melilite-type Ba2ZnGe2O7: calculated and measured properties

Static dielectric constant. Calculations give 8.96 with DFT (r2SCAN). Experiment gives 9 (polycrystal, microwave dielectric measurement).